Computed values

With Boltzmann equation in PET-MAD, on a structure that the potential relaxed and DFT didn't, we obtain for Al2Ca7Si2Te6 (P-3m1) (temperature: 300) a ratio of coherences' conductivity κ_C to total lattice thermal conductivity at 300 K (Boltzmann equation, machine-learned force field) of 6.69 %, a MLIP-BTE ratio of four-phonon to total scattering for heat-conducting modes at T = 300 K of 7.6 %, a Λ at κ_cum/κ_L = 0.5 (MLP-based phonon BTE, 300 K) of 33.2 nm, a MLIP lattice thermal conductivity in the a direction at 300 K from the phonon BTE of 4.12 W/mK, a lattice contribution to the thermal conductivity along b at 300 K (Boltzmann transport, ML interatomic potential) of 4.12 W/mK and a κ_L along c at 300 K (MLIP-BTE) of 2.72 W/mK.
With Boltzmann equation in PET-MAD, on a structure that the potential relaxed and DFT didn't, we obtain for ZnGa2SnN4 (I-4) (temperature: 300, grain: 20) a ratio of coherences' conductivity κ_C to total lattice thermal conductivity at 300 K (Boltzmann equation, machine-learned force field) of 0.15 %, a MLIP-BTE ratio of four-phonon to total scattering for heat-conducting modes at T = 300 K of 3.3 %, a Λ at κ_cum/κ_L = 0.5 (MLP-based phonon BTE, 300 K) of 253.8 nm, a MLIP lattice thermal conductivity in the a direction at 300 K from the phonon BTE of 61.06 W/mK, a lattice contribution to the thermal conductivity along b at 300 K (Boltzmann transport, ML interatomic potential) of 61.06 W/mK and a κ_L along c at 300 K (MLIP-BTE) of 59.52 W/mK.
With Boltzmann equation in PET-OMat, on a structure that the potential relaxed and DFT didn't, we obtain for BiNiO3 (R3) (temperature: 300) a ratio of coherences' conductivity κ_C to total lattice thermal conductivity at 300 K (Boltzmann equation, machine-learned force field) of 6.84 %, a MLIP-BTE ratio of four-phonon to total scattering for heat-conducting modes at T = 300 K of 4.9 %, a Λ at κ_cum/κ_L = 0.5 (MLP-based phonon BTE, 300 K) of 51.7 nm, a MLIP lattice thermal conductivity in the a direction at 300 K from the phonon BTE of 4.51 W/mK, a lattice contribution to the thermal conductivity along b at 300 K (Boltzmann transport, ML interatomic potential) of 4.51 W/mK and a κ_L along c at 300 K (MLIP-BTE) of 3.81 W/mK.
With Boltzmann equation in PET-MAD, on a structure that the potential relaxed and DFT didn't, we obtain for GeO2 (Pbcn) (temperature: 300, grain: 20) a ratio of coherences' conductivity κ_C to total lattice thermal conductivity at 300 K (Boltzmann equation, machine-learned force field) of 1.52 %, a MLIP-BTE ratio of four-phonon to total scattering for heat-conducting modes at T = 300 K of 1.7 %, a Λ at κ_cum/κ_L = 0.5 (MLP-based phonon BTE, 300 K) of 67.2 nm, a MLIP lattice thermal conductivity in the a direction at 300 K from the phonon BTE of 30.31 W/mK, a lattice contribution to the thermal conductivity along b at 300 K (Boltzmann transport, ML interatomic potential) of 24.68 W/mK and a κ_L along c at 300 K (MLIP-BTE) of 30.59 W/mK. As measured, GeO2 (P42/mnm) has a thermal conductivity of 52.9 W/(m K) (film, 1100 nm, along c, 300 K, time-domain thermoreflectance).
With Boltzmann equation in PET-MAD, on a structure that the potential relaxed and DFT didn't, we obtain for GaInAuAgTe3Se (P1) (temperature: 300) a ratio of coherences' conductivity κ_C to total lattice thermal conductivity at 300 K (Boltzmann equation, machine-learned force field) of 20.42 %, a MLIP-BTE ratio of four-phonon to total scattering for heat-conducting modes at T = 300 K of 21.8 %, a Λ at κ_cum/κ_L = 0.5 (MLP-based phonon BTE, 300 K) of 13.5 nm, a MLIP lattice thermal conductivity in the a direction at 300 K from the phonon BTE of 0.41 W/mK, a lattice contribution to the thermal conductivity along b at 300 K (Boltzmann transport, ML interatomic potential) of 0.45 W/mK and a κ_L along c at 300 K (MLIP-BTE) of 0.43 W/mK.
Calculations on Pb8BaRb6O12 (R3) (temperature: 300) with Boltzmann equation in PET-MAD, on a structure that the potential relaxed and DFT didn't yield a ratio of coherences' conductivity κ_C to total lattice thermal conductivity at 300 K (Boltzmann equation, machine-learned force field) of 37.07 %, a MLIP-BTE ratio of four-phonon to total scattering for heat-conducting modes at T = 300 K of 10.9 %, a Λ at κ_cum/κ_L = 0.5 (MLP-based phonon BTE, 300 K) of 22.5 nm, a MLIP lattice thermal conductivity in the a direction at 300 K from the phonon BTE of 0.61 W/mK, a lattice contribution to the thermal conductivity along b at 300 K (Boltzmann transport, ML interatomic potential) of 0.61 W/mK and a κ_L along c at 300 K (MLIP-BTE) of 0.58 W/mK.
Calculations on RhYTeO6 (P312) (temperature: 300) with Boltzmann equation in PET-MAD, on a structure that the potential relaxed and DFT didn't yield a ratio of coherences' conductivity κ_C to total lattice thermal conductivity at 300 K (Boltzmann equation, machine-learned force field) of 1.13 %, a MLIP-BTE ratio of four-phonon to total scattering for heat-conducting modes at T = 300 K of 3.1 %, a Λ at κ_cum/κ_L = 0.5 (MLP-based phonon BTE, 300 K) of 48.7 nm, a MLIP lattice thermal conductivity in the a direction at 300 K from the phonon BTE of 14.95 W/mK, a lattice contribution to the thermal conductivity along b at 300 K (Boltzmann transport, ML interatomic potential) of 14.95 W/mK and a κ_L along c at 300 K (MLIP-BTE) of 9.77 W/mK.
Calculations on KGaV2O7 (P21/c) (temperature: 300) with Boltzmann equation in PET-MAD, on a structure that the potential relaxed and DFT didn't yield a ratio of coherences' conductivity κ_C to total lattice thermal conductivity at 300 K (Boltzmann equation, machine-learned force field) of 64.03 %, a MLIP-BTE ratio of four-phonon to total scattering for heat-conducting modes at T = 300 K of 19.3 %, a Λ at κ_cum/κ_L = 0.5 (MLP-based phonon BTE, 300 K) of 1.0 nm, a MLIP lattice thermal conductivity in the a direction at 300 K from the phonon BTE of 0.96 W/mK, a lattice contribution to the thermal conductivity along b at 300 K (Boltzmann transport, ML interatomic potential) of 0.95 W/mK and a κ_L along c at 300 K (MLIP-BTE) of 1.42 W/mK.
Calculations on ordered Cs1.5Na0.5HfO3 (Ima2) (temperature: 300) with Boltzmann equation in PET-MAD, on a structure that the potential relaxed and DFT didn't yield a ratio of coherences' conductivity κ_C to total lattice thermal conductivity at 300 K (Boltzmann equation, machine-learned force field) of 39.00 %, a MLIP-BTE ratio of four-phonon to total scattering for heat-conducting modes at T = 300 K of 12.0 %, a Λ at κ_cum/κ_L = 0.5 (MLP-based phonon BTE, 300 K) of 2.0 nm, a MLIP lattice thermal conductivity in the a direction at 300 K from the phonon BTE of 1.36 W/mK, a lattice contribution to the thermal conductivity along b at 300 K (Boltzmann transport, ML interatomic potential) of 0.57 W/mK and a κ_L along c at 300 K (MLIP-BTE) of 0.43 W/mK.
Calculations on Al2O3 (C2/m) (temperature: 300) with Boltzmann equation in PET-MAD, on a structure that the potential relaxed and DFT didn't yield a ratio of coherences' conductivity κ_C to total lattice thermal conductivity at 300 K (Boltzmann equation, machine-learned force field) of 1.22 %, a MLIP-BTE ratio of four-phonon to total scattering for heat-conducting modes at T = 300 K of 3.4 %, a Λ at κ_cum/κ_L = 0.5 (MLP-based phonon BTE, 300 K) of 44.1 nm, a MLIP lattice thermal conductivity in the a direction at 300 K from the phonon BTE of 25.69 W/mK, a lattice contribution to the thermal conductivity along b at 300 K (Boltzmann transport, ML interatomic potential) of 45.61 W/mK and a κ_L along c at 300 K (MLIP-BTE) of 36.68 W/mK. In the lab, Al2O3 (corundum, R-3c) shows a thermal conductivity of 0.3 W/(cm K) (in the basal plane, 298 K). In the lab, Al2O3 (sapphire, R-3c) shows a thermal conductivity of 0.42 W/(cm K) (single crystal, along c).
With Boltzmann equation in PET-MAD, on a structure that the potential relaxed and DFT didn't, we obtain for LiNaKAs (R3m) (temperature: 300) a ratio of coherences' conductivity κ_C to total lattice thermal conductivity at 300 K (Boltzmann equation, machine-learned force field) of 5.74 %, a MLIP-BTE ratio of four-phonon to total scattering for heat-conducting modes at T = 300 K of 23.7 %, a Λ at κ_cum/κ_L = 0.5 (MLP-based phonon BTE, 300 K) of 15.1 nm, a MLIP lattice thermal conductivity in the a direction at 300 K from the phonon BTE of 2.00 W/mK, a lattice contribution to the thermal conductivity along b at 300 K (Boltzmann transport, ML interatomic potential) of 2.00 W/mK and a κ_L along c at 300 K (MLIP-BTE) of 0.82 W/mK.
Calculations on Ni3LiO6 (C2/m) (temperature: 300) with Boltzmann equation in PET-OMat, on a structure that the potential relaxed and DFT didn't yield a ratio of coherences' conductivity κ_C to total lattice thermal conductivity at 300 K (Boltzmann equation, machine-learned force field) of 5.89 %, a MLIP-BTE ratio of four-phonon to total scattering for heat-conducting modes at T = 300 K of 20.0 %, a Λ at κ_cum/κ_L = 0.5 (MLP-based phonon BTE, 300 K) of 9.9 nm, a MLIP lattice thermal conductivity in the a direction at 300 K from the phonon BTE of 11.03 W/mK, a lattice contribution to the thermal conductivity along b at 300 K (Boltzmann transport, ML interatomic potential) of 10.66 W/mK and a κ_L along c at 300 K (MLIP-BTE) of 2.14 W/mK.
Calculations on BiPb6TlCs8O12 (R3) (temperature: 300) with Boltzmann equation in PET-MAD, on a structure that the potential relaxed and DFT didn't yield a ratio of coherences' conductivity κ_C to total lattice thermal conductivity at 300 K (Boltzmann equation, machine-learned force field) of 33.43 %, a MLIP-BTE ratio of four-phonon to total scattering for heat-conducting modes at T = 300 K of 10.1 %, a Λ at κ_cum/κ_L = 0.5 (MLP-based phonon BTE, 300 K) of 20.0 nm, a MLIP lattice thermal conductivity in the a direction at 300 K from the phonon BTE of 0.61 W/mK, a lattice contribution to the thermal conductivity along b at 300 K (Boltzmann transport, ML interatomic potential) of 0.61 W/mK and a κ_L along c at 300 K (MLIP-BTE) of 0.64 W/mK.
Calculations on rock-salt MgS (Fm-3m) (temperature: 300) with Boltzmann equation in PET-MAD, on a structure that the potential relaxed and DFT didn't yield a ratio of coherences' conductivity κ_C to total lattice thermal conductivity at 300 K (Boltzmann equation, machine-learned force field) of 1.01 %, a MLIP-BTE ratio of four-phonon to total scattering for heat-conducting modes at T = 300 K of 20.3 %, a Λ at κ_cum/κ_L = 0.5 (MLP-based phonon BTE, 300 K) of 20.4 nm, a MLIP lattice thermal conductivity in the a direction at 300 K from the phonon BTE of 17.77 W/mK, a lattice contribution to the thermal conductivity along b at 300 K (Boltzmann transport, ML interatomic potential) of 17.77 W/mK and a κ_L along c at 300 K (MLIP-BTE) of 17.77 W/mK.
With Boltzmann equation in PET-MAD, on a structure that the potential relaxed and DFT didn't, we obtain for HfGeO4 (Cmmm) (temperature: 300) a ratio of coherences' conductivity κ_C to total lattice thermal conductivity at 300 K (Boltzmann equation, machine-learned force field) of 1.46 %, a MLIP-BTE ratio of four-phonon to total scattering for heat-conducting modes at T = 300 K of 3.8 %, a Λ at κ_cum/κ_L = 0.5 (MLP-based phonon BTE, 300 K) of 56.4 nm, a MLIP lattice thermal conductivity in the a direction at 300 K from the phonon BTE of 17.13 W/mK, a lattice contribution to the thermal conductivity along b at 300 K (Boltzmann transport, ML interatomic potential) of 23.36 W/mK and a κ_L along c at 300 K (MLIP-BTE) of 26.23 W/mK.
Calculations on Ga2MgGeN4 (I-42m) (temperature: 300) with Boltzmann equation in PET-MAD, on a structure that the potential relaxed and DFT didn't yield a ratio of coherences' conductivity κ_C to total lattice thermal conductivity at 300 K (Boltzmann equation, machine-learned force field) of 0.24 %, a MLIP-BTE ratio of four-phonon to total scattering for heat-conducting modes at T = 300 K of 2.3 %, a Λ at κ_cum/κ_L = 0.5 (MLP-based phonon BTE, 300 K) of 315.4 nm, a MLIP lattice thermal conductivity in the a direction at 300 K from the phonon BTE of 87.24 W/mK, a lattice contribution to the thermal conductivity along b at 300 K (Boltzmann transport, ML interatomic potential) of 87.24 W/mK and a κ_L along c at 300 K (MLIP-BTE) of 85.45 W/mK.
Calculations on Fe2ZnO4 (Fd-3m) (temperature: 300) with Boltzmann equation in PET-OMat, on a structure that the potential relaxed and DFT didn't yield a ratio of coherences' conductivity κ_C to total lattice thermal conductivity at 300 K (Boltzmann equation, machine-learned force field) of 3.62 %, a MLIP-BTE ratio of four-phonon to total scattering for heat-conducting modes at T = 300 K of 4.1 %, a Λ at κ_cum/κ_L = 0.5 (MLP-based phonon BTE, 300 K) of 95.9 nm, a MLIP lattice thermal conductivity in the a direction at 300 K from the phonon BTE of 18.18 W/mK, a lattice contribution to the thermal conductivity along b at 300 K (Boltzmann transport, ML interatomic potential) of 18.18 W/mK and a κ_L along c at 300 K (MLIP-BTE) of 18.18 W/mK. Experimentally, it has a thermal conductivity of 0.04 W/(cm K) (ceramic, 300 K, sintered at 1300 C, longitudinal heat flow) and a thermal conductivity of 0.0406 W/(cm K), or 4.06 W/(m K) (ceramic, 293 K, sintered at 1300 C).
With Boltzmann equation in PET-MAD, on a structure that the potential relaxed and DFT didn't, we obtain for SnZrO4 (Cmmm) (temperature: 300) a ratio of coherences' conductivity κ_C to total lattice thermal conductivity at 300 K (Boltzmann equation, machine-learned force field) of 1.00 %, a MLIP-BTE ratio of four-phonon to total scattering for heat-conducting modes at T = 300 K of 4.0 %, a Λ at κ_cum/κ_L = 0.5 (MLP-based phonon BTE, 300 K) of 53.7 nm, a MLIP lattice thermal conductivity in the a direction at 300 K from the phonon BTE of 23.14 W/mK, a lattice contribution to the thermal conductivity along b at 300 K (Boltzmann transport, ML interatomic potential) of 25.28 W/mK and a κ_L along c at 300 K (MLIP-BTE) of 39.86 W/mK.
Calculations on ScCuSe2 (C2/m) (temperature: 300) with Boltzmann equation in PET-MAD, on a structure that the potential relaxed and DFT didn't yield a ratio of coherences' conductivity κ_C to total lattice thermal conductivity at 300 K (Boltzmann equation, machine-learned force field) of 5.71 %, a MLIP-BTE ratio of four-phonon to total scattering for heat-conducting modes at T = 300 K of 8.7 %, a Λ at κ_cum/κ_L = 0.5 (MLP-based phonon BTE, 300 K) of 38.6 nm, a MLIP lattice thermal conductivity in the a direction at 300 K from the phonon BTE of 2.94 W/mK, a lattice contribution to the thermal conductivity along b at 300 K (Boltzmann transport, ML interatomic potential) of 4.13 W/mK and a κ_L along c at 300 K (MLIP-BTE) of 2.58 W/mK.
Calculations on Sr4Sb2Te (I-42d) (temperature: 300) with Boltzmann equation in PET-MAD, on a structure that the potential relaxed and DFT didn't yield a ratio of coherences' conductivity κ_C to total lattice thermal conductivity at 300 K (Boltzmann equation, machine-learned force field) of 15.84 %, a MLIP-BTE ratio of four-phonon to total scattering for heat-conducting modes at T = 300 K of 10.4 %, a Λ at κ_cum/κ_L = 0.5 (MLP-based phonon BTE, 300 K) of 10.5 nm, a MLIP lattice thermal conductivity in the a direction at 300 K from the phonon BTE of 1.48 W/mK, a lattice contribution to the thermal conductivity along b at 300 K (Boltzmann transport, ML interatomic potential) of 1.48 W/mK and a κ_L along c at 300 K (MLIP-BTE) of 1.64 W/mK.
With Boltzmann equation in PET-MAD, on a structure that the potential relaxed and DFT didn't, we obtain for La4BaSi3O13 (P63) (temperature: 300) a ratio of coherences' conductivity κ_C to total lattice thermal conductivity at 300 K (Boltzmann equation, machine-learned force field) of 36.61 %, a MLIP-BTE ratio of four-phonon to total scattering for heat-conducting modes at T = 300 K of 10.1 %, a Λ at κ_cum/κ_L = 0.5 (MLP-based phonon BTE, 300 K) of 12.0 nm, a MLIP lattice thermal conductivity in the a direction at 300 K from the phonon BTE of 1.20 W/mK, a lattice contribution to the thermal conductivity along b at 300 K (Boltzmann transport, ML interatomic potential) of 1.20 W/mK and a κ_L along c at 300 K (MLIP-BTE) of 1.55 W/mK.
Calculations on MgSe (P63mc) (temperature: 300, grain: 20) with Boltzmann equation in PET-MAD, on a structure that the potential relaxed and DFT didn't yield a ratio of coherences' conductivity κ_C to total lattice thermal conductivity at 300 K (Boltzmann equation, machine-learned force field) of 0.19 %, a MLIP-BTE ratio of four-phonon to total scattering for heat-conducting modes at T = 300 K of 18.9 %, a Λ at κ_cum/κ_L = 0.5 (MLP-based phonon BTE, 300 K) of 78.6 nm, a MLIP lattice thermal conductivity in the a direction at 300 K from the phonon BTE of 21.89 W/mK, a lattice contribution to the thermal conductivity along b at 300 K (Boltzmann transport, ML interatomic potential) of 21.89 W/mK and a κ_L along c at 300 K (MLIP-BTE) of 25.67 W/mK.
With Boltzmann equation in PET-MAD, on a structure that the potential relaxed and DFT didn't, we obtain for Cu5AgO3 (P-3m1) (temperature: 300) a ratio of coherences' conductivity κ_C to total lattice thermal conductivity at 300 K (Boltzmann equation, machine-learned force field) of 17.32 %, a MLIP-BTE ratio of four-phonon to total scattering for heat-conducting modes at T = 300 K of 15.9 %, a Λ at κ_cum/κ_L = 0.5 (MLP-based phonon BTE, 300 K) of 3.3 nm, a MLIP lattice thermal conductivity in the a direction at 300 K from the phonon BTE of 1.58 W/mK, a lattice contribution to the thermal conductivity along b at 300 K (Boltzmann transport, ML interatomic potential) of 1.58 W/mK and a κ_L along c at 300 K (MLIP-BTE) of 1.96 W/mK.
With Boltzmann equation in PET-OMat, on a structure that the potential relaxed and DFT didn't, we obtain for PbBiMnO4 (P21/c) (temperature: 300) a ratio of coherences' conductivity κ_C to total lattice thermal conductivity at 300 K (Boltzmann equation, machine-learned force field) of 29.72 %, a MLIP-BTE ratio of four-phonon to total scattering for heat-conducting modes at T = 300 K of 13.1 %, a Λ at κ_cum/κ_L = 0.5 (MLP-based phonon BTE, 300 K) of 13.1 nm, a MLIP lattice thermal conductivity in the a direction at 300 K from the phonon BTE of 1.00 W/mK, a lattice contribution to the thermal conductivity along b at 300 K (Boltzmann transport, ML interatomic potential) of 0.88 W/mK and a κ_L along c at 300 K (MLIP-BTE) of 1.07 W/mK.